Simulation summary

Al2F3 [C2/m] was studied in r2SCAN meta-GGA (remark: doubtful: two programs disagree under PBEsol), where its lattice parameter a equals 13.65 Å. o-silicon phosphide was studied in r2SCAN+D3(BJ), where its lattice parameter a equals 3.512 Å, its b equals 20.44 Å, its unit cell dimension c equals 13.68 Å, its volumetric mass density equals 2.397 g cm⁻³ and its ⟨dNN⟩ equals 2.256 Å. As measured, it has a = 3.526, b = 20.563, c = 13.666 Å (293 K, diffraction, on the paper's own axes) and a density of 2.4 g/cm³ (powder).